Calculated properties

With rVV10, we obtain for C4F6 (space group R-3m) (at p = 1.5 GPa) an average volume per atom of 12.0 A^3/atom.
Calculations on CuPTe3 (space group P42/mnm) (-1.5% biaxial strain in the (001) plane) with DFT-r2SCAN yield an average volume per atom of 27.4 A^3/atom.
With DFT-PBEsol, we obtain for TaMoN (space group P4/nmm) (+1% uniaxial strain along [001]) an average volume per atom of 12.2 A^3/atom. Experiment gives unstrained TaMoN (P4/nmm) a volume of 12.34 Å³/atom (diffraction).
Calculations on Mg4MnSe4Te (space group I-4) with PET-OMat-S (machine-learned potential) yield an average volume per atom of 28.0 A^3/atom.
Calculations on YAgCuZn (space group F-43m) with DFT-r2SCAN yield an average volume per atom of 18.1 A^3/atom.
Calculations on Rb2KCu3As2 (space group R-3m) with DFT-r2SCAN yield an average volume per atom of 26.6 A^3/atom.
With DFT-r2SCAN, we obtain for LaY3Co2In2 (space group Cm) ((001) biaxial strain, ε = +2%) an average volume per atom of 25.3 A^3/atom.
Calculations on PtIrCu2Al6 (space group P3m1) with GAM yield an average volume per atom of 15.5 A^3/atom.
Calculations on CuAu5In2 (space group Pmm2) ((010) biaxial strain, ε = -2%) with MACE-MPA-0 (machine-learned potential) yield an average volume per atom of 18.2 A^3/atom.
With MACE-MPA-0 (machine-learned potential), we obtain for VCo3 (space group I4/mmm) an average volume per atom of 11.1 A^3/atom. When VCo3 (P6/mmm) is measured, the volume is 11.21 Å³/atom (diffraction).
With r2SCAN+rVV10, we obtain for SnTe (space group Pnma) an average volume per atom of 32.4 A^3/atom. When SnTe (Fm-3m) is measured, the volume is 31.11 Å³/atom (diffraction).
With DFT-r2SCAN, we obtain for Au3Cu (space group I4/mmm) an average volume per atom of 16.2 A^3/atom. In experiments on Au3Cu (Pm-3m), the volume is 15.58 Å³/atom (diffraction).
Calculations on Mn5CoZn4 (space group P4/mmm) with DFT-PBEsol yield an average volume per atom of 12.5 A^3/atom.
With DFT-PBEsol, we obtain for La3TiAl2O9 (space group P-3m1) ((11-20) biaxial strain, ε = -1.5%) an average volume per atom of 11.0 A^3/atom.
Calculations on MgAg2SnTe3Se (space group Cm) with DFT-r2SCAN yield an average volume per atom of 31.9 A^3/atom.
Calculations on Rh6CoNiAl8 (space group I4/mmm) ((001) biaxial strain, ε = +3%) with DFT-HSE06 yield an average volume per atom of 13.2 A^3/atom.
With DFT-HSE06, we obtain for Li2InGaSe4 (space group I-42m) (remark: doubtful: it relaxed to a cell whose proportions differ from the given one's by over 8%) an average volume per atom of 26.9 A^3/atom.
Calculations on HgMg6Te7 (space group I-4m2) with DFT-r2SCAN yield an average volume per atom of 34.0 A^3/atom.
Calculations on Ru3CoAl4 (space group I4/mmm) with DFT-PBEsol yield an average volume per atom of 12.8 A^3/atom.
Calculations on Sn3Se4 (space group P21/c) with r2SCAN+rVV10 yield an average volume per atom of 26.6 A^3/atom.
With DFT-PBEsol, we obtain for La4PtSeS2 (space group P2/m) an average volume per atom of 25.8 A^3/atom.
Calculations on ZnGaAsS (space group R3m) (-0.8% biaxial strain in the (0001) plane) with r2SCAN+D3(BJ)-ATM yield an average volume per atom of 20.8 A^3/atom.
With MACE-MPA-0+D3(BJ) (machine-learned potential), we obtain for BaSr2Bi2O6 (space group I4/mmm) an average volume per atom of 18.3 A^3/atom.
With DFT (LDA), we obtain for La4In5S13 (space group Pbam) an average volume per atom of 22.6 A^3/atom. When it is measured, the volume is 23.38 Å³/atom (diffraction).
Calculations on Fe3Ni5 (space group R-3m) ((0001) biaxial strain, ε = -1.6%) with DFT-PBEsol yield an average volume per atom of 10.4 A^3/atom.
With DFT-HSE06, we obtain for Pb5CdS6 (space group P-3m1) (at p = 2 GPa) an average volume per atom of 24.7 A^3/atom.
Calculations on OsTlBr6 (space group R-3m) (uniaxially strained by +0.75% along [11-20]) with DFT-r2SCAN yield an average volume per atom of 32.3 A^3/atom.
Calculations on InGa2AuP4 (space group P-42m) with DFT-r2SCAN yield an average volume per atom of 21.7 A^3/atom.
Calculations on Ru2BiO6 (space group P-31m) (+2% biaxial strain in the (0001) plane) with DFT-r2SCAN yield an average volume per atom of 12.7 A^3/atom.
With MACE-MPA-0 (machine-learned potential), we obtain for Au2Cu3NiIn2 (space group Amm2) an average volume per atom of 15.9 A^3/atom.
Calculations on Mo4NbN4 (space group I4/m) with r2SCAN+SOC yield an average volume per atom of 10.8 A^3/atom.
Calculations on Ca3Al3Sn2VO14 (space group P321) with DFT-r2SCAN yield an average volume per atom of 12.5 A^3/atom.